In4Ni4Bi3Sb in P-43m was studied in LDA (remark: doubtful: it includes the strain energy of another functional's geometry), where its enthalpy of mixing ΔH_mix from the F4̄3m end members InNiSb and InNiBi equals -0.428 meV atom⁻¹.
Within HISS, Hg₃ZnS₄ in R3m, No. 160 is found to have a theoretical smallest direct gap of 1.249 eV and a directionally averaged hole effective mass (harmonic mean) of 0.279 m₀.
Within r2SCAN+SOC, Zr2TiAg in P42/mmc is found to have an E_form of 0.0 eV per atom.
Within r2SCAN, Sc₃Ir₂In in P4/mmm, No. 123 is found to have an E_form of -1.0 eV per atom.
Within Stillinger-Weber (force field), zinc-blende GaN in F-43m (-1% biaxial strain in the (110) plane) is found to have an E_strained − E_unstrained of 2.825 meV atom⁻¹ and an average in-plane normal stress (+ tensile, − compressive) of -3.982 GPa.
Within HSE12+SOC, Ba₂IrO₄ in I4/mmm, No. 139 (-0.5% equibiaxial strain in (110)) is found to have a theoretical band gap of 0.0 eV. Experiment gives Ba2IrO4 (I4/mmm) a band gap of 0.11 eV (film, 295 K, optical absorption edge).
RhZn₂In in I4̄m2, No. 119 was studied in MACE-MPA-0 (machine-learned potential), where its E_form equals -0.2 eV per atom.
Within PET-OMAD-S (machine-learned potential), rock-salt CaO in Fm-3m is found to have a longitudinal wave velocity of the polycrystalline aggregate of 7.839 km s⁻¹, a speed of sound (shear waves, polycrystal) of 4.705 km s⁻¹ and a Debye characteristic temperature from elastic data of 650.2 K. As measured, CaO (Fm-3m) has a longitudinal speed of sound of 8.118 km/s (rock salt, 298 K, Hill average of single-crystal constants, ultrasonic pulse), a transverse speed of sound of 4.905 km/s (300 K, isotropic average from elastic moduli) and a Debye temperature of 670 K (298 K, from elastic constants).
Within PBEsol, Cd₂Sn₂P₃Sb in C2, No. 5 is found to have a lowest Γ-point phonon frequency excluding acoustic modes (imaginary reported as negative) of 46.81 cm-1.
Ga₆NP₄As in R3, No. 146 was studied in r2SCAN, where its electron band mass equals 0.11 m₀.
ZrInGa2 in I-4m2 was studied in PBEsol, where its electronic DOS in a window of about ±0.2 eV centered on the Fermi energy equals 0.281 states/eV per atom, its average Fermi velocity equals 7.442 10⁵ m/s, its isotropic shear modulus μ (Hill approximation) equals 68.55 GPa, its Hill-averaged Young's modulus equals 168.1 GPa, its elastic stiffness coefficient c11 equals 173.3 GPa and its elastic stiffness coefficient c12 equals 98.77 GPa.
CsRbIn2Cl6 in Cm was studied in PBEsol, where its Debye characteristic temperature from elastic data equals 112.6 K.
Within HSE06, NaHS in P21/m is found to have a volume per atom of 17 Å³/atom.
Within optB86b-vdW, MgPb3Sn2Te6 in C2/m (at 8 GPa) is found to have a theoretical smallest direct gap of 0.363 eV.
L12 NbRu3 in Pm-3m (-2.4% biaxial strain in the (111) plane, other dimensions held) was studied in PBEsol, where its lowest Γ-point phonon frequency excluding acoustic modes (imaginary reported as negative) equals 159.0 cm-1.
Within r2SCANh, In6PSb5 in C222 is found to have a theoretical band gap of 0.5 eV.
BeHg₂Te₃ in Cmc2₁, No. 36 was studied in PBEsol, where its directionally averaged hole effective mass (harmonic mean) equals 0.122 m₀, its isotropic shear modulus μ (Hill approximation) equals 19.88 GPa, its Hill-averaged Young's modulus equals 52.29 GPa, its polycrystalline Poisson's ratio ν (Hill average) equals 0.315 and its longitudinal wave velocity of the polycrystalline aggregate equals 3.146 km s⁻¹.
Cd₂ZnTe₃ in P3m1, No. 156 (+0.5% equibiaxial strain in (0001)) was studied in HSE06 (remark: without LO-TO splitting), where its highest optical phonon frequency at Γ equals 177 cm-1.
Within r2SCAN, Ga₄NP₂Sb in R3m, No. 160 is found to have an E_form of -0.2 eV per atom.
BaCaScTaO6 in F-43m was studied in PBEsol, where its mean clamped-ion dielectric constant equals 4.894, its long-wavelength index of refraction (isotropic average) equals 2.212 and its birefringence (ne − no) equals 0.000.
SnPtTe₄ in Imma, No. 74 was studied in PBEsol, where its electronic DOS in a window of about ±0.4 eV centered on the Fermi energy equals 0.476 states/eV per atom, its isotropic shear modulus μ (Hill approximation) equals 13.12 GPa, its Hill-averaged Young's modulus equals 33.32 GPa, its polycrystalline Poisson's ratio ν (Hill average) equals 0.270, its longitudinal wave velocity of the polycrystalline aggregate equals 2.353 km s⁻¹ and its speed of sound (shear waves, polycrystal) equals 1.320 km s⁻¹.
MgTe in F-43m was studied in r2SCAN, where its volume per atom equals 34 Å³/atom. As measured, MgTe (P63mc) has a volume of 33.00 Å³/atom (diffraction).
Within r2SCAN+rVV10, rhombohedral graphite (C) in R-3m (-2% uniaxial strain along [11-20]) is found to have a c-axis length of 10.01 Å, a mass per unit volume of 2.329 g/cc, a nearest-neighbor distance averaged over all atoms of 1.400 Å, a d_min(C–first shell) of 1.400 Å, a longest C bond length in the first coordination shell of 1.417 Å and an average transverse strain of 0.080 %. Measurements on unstrained C (fcc) find a density of 3.515 g/cm³. Measurements on unstrained C (graphite 3R, R-3m) find a = 2.46, c = 10.03 Å.
Within r2SCAN, Ga₅AlSb₆ in R3, No. 146 is found to have a directionally averaged hole effective mass (harmonic mean) of 0.096 m₀.